{"formula": "KNa₂BO₃", "sg": "Pmmn", "case": "Ag_Na, substituted fraction x = 1/8", "xc": "r2SCAN+D4", "theoretical widest gap near the Fermi level [eV]": 2.889, "theoretical gap between filled and empty levels [eV]": 2.889}
{"formula": "Y3NiAlS7", "sg": "P63", "case": "P substituting for S (site 3 of 3), 1 in 14", "xc": "r2SCAN0", "remark": "doubtful", "theoretical widest gap near the Fermi level [eV]": 2.306}
{"formula": "CsVS₂O₈", "sg": "P3̄", "case": "Liᵢ⁰, 36 atoms per supercell", "xc": "EV93", "theoretical widest gap near the Fermi level [eV]": 2.335, "theoretical gap between filled and empty levels [eV]": 0.000}
{"formula": "Sr₂SnO₄", "sg": "P4₂/ncm", "case": "Ca_Sr, substituted fraction x = 1/8", "expt.": "undoped Sr2SnO4 (Cmce): optical gap = 4.6 eV (roughly, at an unstated temperature, by optical absorption)", "xc": "r2SCAN+rVV10", "theoretical widest gap near the Fermi level [eV]": 3.675, "theoretical gap between filled and empty levels [eV]": 3.675}
{"formula": "Ba2MgUO6", "sg": "Fm-3m", "xc": "HSE06 hybrid DFT", "theoretical widest gap near the Fermi level [eV]": 3.980, "theoretical gap between filled and empty levels [eV]": 3.980}
{"formula": "Ga2Se2Te", "sg": "I41md", "case": "Zr substituting for Ga, 1 in 12", "xc": "HSE06 hybrid DFT", "theoretical widest gap near the Fermi level [eV]": 1.636, "theoretical gap between filled and empty levels [eV]": 0.000, "net spin moment of the cell [μB]": 1, "largest spin moment on one atom [μB]": 0.558}
{"formula": "double perovskite Sr2AlTaO6", "sg": "Fm-3m", "case": "Ir substituting for Ta, 1 in 4", "xc": "sX-LDA", "theoretical widest gap near the Fermi level [eV]": 2.143, "theoretical gap between filled and empty levels [eV]": 1.364, "net spin moment of the cell [μB]": 2, "largest spin moment on one atom [μB]": 1.309}
{"formula": "In₅GaP₆", "sg": "C2", "case": "In_P⁰ (site 1 of 3), 36 atoms per supercell", "xc": "rev-vdW-DF2", "remark": "doubtful", "theoretical widest gap near the Fermi level [eV]": 0.231}